Task: estimate the PBE result for Cd1 O6 Zn5 (Cm) (uniaxially strained by -2% along [100]).
Answer: distance from O to its farthest first-shell neighbor 2.204 Å and avg. transverse strain ε_T 0.715 %

Task: estimate the r2SCAN result for alpha-silver antimony disulfide (C2/c) (uniaxially strained by +0.75% along [001]).
Answer: volume per atom 24.2 A^3/atom
Experimentally, unstrained AgSbS2 (C2/c) has a volume of 23.17 Å³/atom (diffraction).

Q: What does PBE give for Ge1 N8 Si2 Sn3 (Pm) (-1.6% equibiaxial strain in (010))?
A: The distance from Si to its farthest first-shell neighbor is 1.837 Å and the strain perpendicular to the (010) plane is 0.769 %.

Q: What does PBEsol give for Mn1 Na1 P1 (P4/nmm)?
A: The transverse wave speed c_T in a polycrystalline solid is 3.039 km/s and the elastic Debye temperature θ_D is 396.4 K.

Task: estimate the r²SCAN+D3(BJ) result for alpha-LiAlO2 (R-3m) (-0.75% biaxial strain in the (0001) plane) (remark: doubtful).
Answer: hole conductivity effective mass (directional harmonic mean) 1.710 mₑ

Q: What does optB88-vdW give for Al1 C2 Ga1 W4 (P6̄m2) (lattice fixed to that of Cr₄GaAlC₂)?
A: The computed band-gap energy is 0.00 eV.

Task: estimate the LDA result for O6 Sb2 Sn1 (R3).
Answer: hole conductivity effective mass (directional harmonic mean) 2.344 mₑ

Q: What does PBE give for Al2GaP2As (P3m1)?
A: The length of lattice vector a is 3.947 Å, the lattice constant c is 9.668 Å, the crystallographic density D_x is 3.317 g/cm3, the mean NN distance is 2.401 Å, the minimum distance from Ga to its nearest neighbors is 2.388 Å and the distance from Ga to its farthest first-shell neighbor is 2.446 Å.

Task: estimate the MACE-MPA-0 (machine-learned potential) result for FePtNi (P3m1).
Answer: volume per atom 13.2 A^3/atom

Task: estimate the PBEsol result for Cu3AgCl4 (P-43m).
Answer: bulk elastic modulus 56 GPa

Q: What does HSE06@PBE give for Cd1 Se3 Zn2 (P6₃mc)?
A: The computed band-gap energy is 1.70 eV.

Task: estimate the PW91 result for a sheet of AlN.
Answer: electron affinity χ 2.49 eV

Q: What does PBEsol give for GaAlN2 (P3m1) (+2% uniaxial strain along [11-20])?
A: The length of lattice vector a is 3.147 Å, the lattice constant c is 5.077 Å, the crystallographic density D_x is 4.696 g/cm3, the mean NN distance is 1.911 Å, the minimum distance from Ga to its nearest neighbors is 1.936 Å and the distance from Ga to its farthest first-shell neighbor is 1.962 Å.

Q: What does LDA give for a freestanding sheet of germanium(II) iodide?
A: The electron affinity χ is 3.92 eV.

Q: What does PBE0@PBE give for ordered Cd₀.₅Zn₀.₅S (R3m)?
A: The computed band-gap energy is 3.09 eV.

Q: What does r²SCAN+rVV10 give for BFN (P4/mmm) (-1% equibiaxial strain in (110)) (remark: not the ground state)?
A: The net magnetic moment μ is 0.47 μB/atom.

Q: What does PBE give for In1 O6 Sc3 (R3) (-2% equibiaxial strain in (0001))?
A: The length of lattice vector a is 5.309 Å, the lattice constant c is 14.78 Å, the crystallographic density D_x is 4.772 g/cm3, the mean NN distance is 2.064 Å, the minimum distance from Sc to its nearest neighbors is 2.050 Å and the distance from Sc to its farthest first-shell neighbor is 2.210 Å.

Q: What does AM05 give for Co4 In1 Tl1 (P6̄m2) (pressure: 6 GPa)?
A: The net magnetic moment μ is 0.62 μB/atom.

Task: estimate the PW91 result for S4 Sn3 Zn1 (P3m1).
Answer: computed band-gap energy 0.94 eV

Task: estimate the PBEsol result for B1 In1 P1 Sb1 (Pmm2).
Answer: crystallographic density D_x 5.456 g/cm3, mean NN distance 2.197 Å, length of lattice vector a 3.214 Å, cell length b 3.972 Å, lattice constant c 6.637 Å and average distance from the B site to its 4 nearest neighbors 2.146 Å

Q: What does PBEsol give for rhombohedral scandium trifluoride (R3̄c) (remark: doubtful)?
A: The volume per atom is 16.3 A^3/atom.
When ScF3 (Pm-3m) is measured, the volume is 16.15 Å³/atom (300 K, diffraction).

Task: estimate the r2SCAN result for BiOBr (Pnma) (remark: without LO-TO splitting).
Answer: highest Γ-point phonon frequency 497 cm⁻¹

Q: What does rigid-ion Morse (force field) give for scandium orthoaluminate (R3c) (uniaxially strained by +2.4% along [112̄0])?
A: The volume per atom is 10.1 A^3/atom.
Experimentally, unstrained ScAlO3 (Pnma) has a volume of 9.30 Å³/atom (diffraction).

Q: What does GW (G0W0 from PBE) give for B3 beryllium sulphide?
A: The computed direct band gap is 7.242 eV.

Task: estimate the PET-OMat-S (machine-learned potential) result for O5 V1 W1 (I4mm).
Answer: volume per atom 17.5 A^3/atom

Task: estimate the LDA result for ilmenite sodium metaantimonate (R3̄) (+0.5% equibiaxial strain in (0001)).
Answer: strain energy 0.572 meV atom⁻¹ and average of the two in-plane principal stresses (tension taken as positive) 1.450 GPa

Task: estimate the LDA result for AgSbBr4 (P2/m) (at 1 GPa).
Answer: volume per atom 27.7 A^3/atom

Q: What does MACE-MPA-0+D3(BJ) (machine-learned potential) give for SnSi2C3 (I-4m2) (+2.4% biaxial strain in the (001) plane, other dimensions held)?
A: The strain energy is 17.04 meV atom⁻¹ and the average of the two in-plane principal stresses (tension taken as positive) is 9.071 GPa.

Task: estimate the PBE+D3(BJ) result for As2 B4 N1 P1 (Pmm2) (pressure: 1.5 GPa).
Answer: volume per atom 14.0 A^3/atom

Task: estimate the PBEsol result for CsCl-type YMg (remark: without LO-TO splitting).
Answer: highest Γ-point phonon frequency 230 cm⁻¹

Q: What does PBE give for SrTiO3 (P4mm)?
A: The volume per atom is 12.3 A^3/atom.
Experimentally, SrTiO3 (Pm-3m) has a volume of 11.91 Å³/atom (diffraction).

Task: estimate the WC result for ordered Ga₀.₅In₀.₅N (R3̄m).
Answer: conduction-band effective mass 0.28 mₑ